Computed values

r2SCAN meta-GGA gives SrCaO2 (P-3m1, trigonal) (3 + 3 superlattice) a volume of 15.5 Å³/atom. revTPSS gives Zr6CdIn (Pm-3) (1 + 1 superlattice) (remark: doubtful: the average over energy may be far from the value at the Fermi level itself, and can even change the other way) a density of states within about 0.4 eV of the Fermi level of 0.986 states/eV per atom. r2SCAN meta-GGA predicts that HfNi4Hg (F-43m, cubic) has a density of states within about 0.4 eV of the Fermi level of 0.687 states/eV per atom. r2SCAN meta-GGA predicts that NiAuSn4 (P4/mmm, tetragonal) has a lattice constant a of 4.533 Å, a lattice constant c of 6.639 Å, a density of 8.891 g/cm³, a mean distance to the nearest neighbour of 2.764 Å and a mean distance from Au to its 8 nearest neighbours of 2.881 Å. r2SCAN meta-GGA predicts that Cs2Al2BiAsH2 (P3m1) (1 + 1 superlattice) has an electron effective mass of 0.17 m_e. r2SCAN meta-GGA predicts that Fe2Pt3Co (P4/mmm, tetragonal) has a formation energy of -0.28 eV/atom. AM05 gives VCrW6 (Pmmm, orthorhombic) (1 + 1 superlattice) (remark: doubtful: it includes the strain energy of another functional's geometry) a formation energy of 0.00 eV/atom. RPA@r2SCAN predicts that NbPt2 (Immm) has a formation energy of -0.76 eV/atom. In experiments on CaAg2Ge2 (I4/mmm), the volume is 20.49 Å³/atom (diffraction). PET-MAD-S 1.6 (machine-learned potential) gives CaAg2Ge2 (I4/mmm, tetragonal) a volume of 20.4 Å³/atom. sX-LDA gives TaAs (I41md, tetragonal) a calculated band gap of 0.00 eV. r2SCAN meta-GGA predicts that Fe2Pd4CuAg (P4/mmm, tetragonal) (1 + 1 superlattice) has a density of states within about 0.4 eV of the Fermi level of 0.569 states/eV per atom, a spin polarisation near the Fermi level of -57.03 % and a largest spin moment on one atom of 3.445 μB. r2SCAN meta-GGA gives Cu3FeS4 (P-43m, cubic) a density of states within about 0.4 eV of the Fermi level of 0.464 states/eV per atom, a spin polarisation near the Fermi level of 76.36 %, a shear modulus (Hill average) of 23.15 GPa, a Young's modulus (Hill average) of 59.02 GPa, an elastic constant C11 of 81.31 GPa and an elastic constant C12 of 24.84 GPa. SCAN predicts that Nb5V5Pd2 (Pmmm, orthorhombic) (1 + 1 superlattice) (remark: doubtful: it includes the strain energy of another functional's geometry) has a formation energy of -0.02 eV/atom. DFT (PBEsol) gives Sr2Ag2Bi2Se3S3 (P-1, triclinic) (2 + 2 superlattice) a volume of 25.2 Å³/atom. DFT (PBEsol) predicts that Fe3Pd2Pt2Ni (P4/nmm, tetragonal) (2 + 2 superlattice) has a density of 13.08 g/cm³, a mean distance to the nearest neighbour of 2.629 Å, a lattice constant a of 3.786 Å, a lattice constant c of 14.70 Å, a mean distance from Pd to its 12 nearest neighbours of 2.648 Å and a mean distance from Pt to its 12 nearest neighbours of 2.653 Å. DFT (PBEsol) gives InSnCu2 (P-3m1, trigonal) (4 + 4 superlattice) a volume of 18.2 Å³/atom. WC predicts that ZnCdTi2O6 (R3, rhombohedral) (1 + 1 superlattice) (remark: doubtful) has an electron effective mass of 2.27 m_e. LAK predicts that LaLuV2O8 (I-4m2, tetragonal) (1 + 1 superlattice) (remark: doubtful: it includes the strain energy of another functional's geometry) has a formation energy of -3.32 eV/atom. revTPSS predicts that Cu2C2N2SeS (Pm, monoclinic) (3 + 3 superlattice) has a hole mass (harmonic mean over directions) of 0.676 m_e. HSE06 hybrid DFT predicts that CrRu2Ga2 (I4/mmm, tetragonal) (remark: doubtful: it includes the strain energy of another functional's geometry) has a formation energy of -0.24 eV/atom. DFT (PBEsol) predicts that CaMnO2 (Pmmn, orthorhombic) (4 + 4 superlattice) (remark: not the ground state) has a largest spin moment on one atom of 4.365 μB. HSE12s gives Y2Ir2AlGa2 (Cm, monoclinic) a calculated band gap of 0.00 eV. SOGGA gives SrMgCoGa2 (P4/mmm, tetragonal) (remark: doubtful) a magnetic moment of 0.03 μB/atom. HSE06 hybrid DFT predicts that CsKBa2Sb2 (P-3m1) (1 + 1 superlattice) has a formation energy of -0.91 eV/atom. r2SCAN meta-GGA gives Ba2CuAgSb2 (P-6m2, hexagonal) (1 + 1 superlattice) a formation energy of -0.87 eV/atom. r2SCAN meta-GGA gives Zr2HfTiSi4 (Pm) (1 + 1 superlattice) a volume of 16.8 Å³/atom. BEEF-vdW predicts that D022 VNi3 (I4/mmm) has a density of states within about 0.4 eV of the Fermi level of 0.836 states/eV per atom. OFR2 predicts that SmBiO2Br2 (P4mm, tetragonal) (1 + 1 superlattice) (remark: doubtful: it includes the strain energy of another functional's geometry) has a formation energy of -2.06 eV/atom. DFT (PBEsol) predicts that Rb2MnBr4 (I4/mmm, tetragonal) (remark: not the ground state) has a lattice constant a of 5.279 Å, a lattice constant c of 16.76 Å, a density of 3.879 g/cm³, a mean distance to the nearest neighbour of 2.855 Å and a mean distance from Br to its nearest neighbour of 2.638 Å. HSE06 hybrid DFT predicts that Y2Ir3Ga (R-3m) has a density of states within about 0.4 eV of the Fermi level of 0.453 states/eV per atom. vdW-DF-cx gives a freestanding sheet of LaFI2 (two layers, parallel, I over I) an electron affinity of 3.90 eV. LMBJ gives CaMgPN3 (Cm) (1 + 1 superlattice) a hole mass (harmonic mean over directions) of 3.323 m_e.